DFT results

monoclinic HfO2 (P21/c)
functional: AM05
computed bandgap energy: 4.05 eV
experimental value: band gap = 5.9 eV

Ti2SiGe3 (#13)
functional: LAK
computed bandgap energy: 0.00 eV

Pt2Pd2Se4Te3S, sheet
functional: GGA-PBE
computed bandgap energy: 1.31 eV

YScTaNbO8 (#3)
functional: HSEsol
computed bandgap energy: 5.31 eV